Computed values

Calculations on TaNbO5 in P1 with r2SCAN yield a ΔHf of -2.9 eV per atom.
Calculations on NiCoFe₆ in P4/mmm, no. 123 (lattice fixed to that of Fe₆PtNi) with WC yield a density of states within about 0.2 eV of the Fermi energy of 0.872 states/eV per atom, a spin polarization ratio near the Fermi energy of -46.55 % and a largest atomic spin magnetic moment of 2.661 μB.
With HSE06@PBE, we obtain for RbNa₃F₄ in Imma, no. 74 (ordering with Imma symmetry, 50% of pairs unlike) a theoretical bandgap of 6.8 eV.
With LDA, we obtain for Pb5S3Te2 in I4/mmm (+1.5% biaxial strain in the (110) plane) a mean atomic volume of 29 Å3/atom.
Calculations on Mo₃TaS₅Se₃ in P3m1, no. 156 with LDA (remark: doubtful) yield a largest atomic spin magnetic moment of 0.000 μB.
With HSE06, we obtain for SnZrPb₂O₆ in P4mm, no. 99 (lattice fixed to that of Pb₂ZrTiO₆) a theoretical bandgap of 3.5 eV.
Calculations on SiGe₅P₈ in Pm, no. 6 with r2SCAN (remark: doubtful: it includes the strain energy of another functional's geometry) yield a ΔHf of 0.2 eV per atom.
With PBE, we obtain for sodium niobium oxide (NaNbO₃) in R3c, no. 161 (+0.75% axial strain in the [0001] direction) (remark: doubtful) a hole effective mass mh* harmonically averaged over directions of 2.845 m₀.
Calculations on Al2SnO5 in Cmcm with PBE (remark: doubtful: it includes the strain energy of another functional's geometry) yield a ΔHf of -2.3 eV per atom.
With PBEsol, we obtain for AlSc₆YN₈ in Pmm2, no. 25 (remark: doubtful: it includes the strain energy of another functional's geometry) a ΔHf of -2.1 eV per atom.
Calculations on GaInAsP in Pmm2, no. 25 with PW91 yield a theoretical lowest direct bandgap of 0.286 eV.
Calculations on PbLi₄Se₂I₂ in P4/mmm, no. 123 with mBJ yield a hole effective mass mh* harmonically averaged over directions of 1.112 m₀.
Calculations on PbGe₉ in R3m, no. 160 with MACE-MPA-0 (machine-learned potential) yield a lowest zone-center optical phonon frequency (negative if imaginary) of 32.44 cm⁻¹.
Calculations on Ni₂Rb₃KO₄ in Amm2, no. 38 (-1.2% (001) biaxial strain) with PBE yield a unit-cell parameter a of 5.863 Å, a unit-cell edge length b of 5.869 Å, a unit-cell edge length c of 13.16 Å, a density of 3.497 g/cm^3, an average nearest-neighbor distance ⟨dNN⟩ of 2.177 Å and a smallest first-neighbour distance of oxygen of 1.697 Å.
Calculations on TiZrSe₂S₂ in P3m1, no. 156 (+1% (0001) biaxial strain) with PBE+D3(BJ) yield a lattice strain Δd/d0 of the (0001) planes of -0.418 %.
With GW (G0W0@PBE), we obtain for PbCsCl₂Br perovskite in P4/mmm, no. 123 a theoretical bandgap of 3.0 eV. When PbCsCl2Br (alloy, Pnma) is measured, the band gap is 2.88 eV.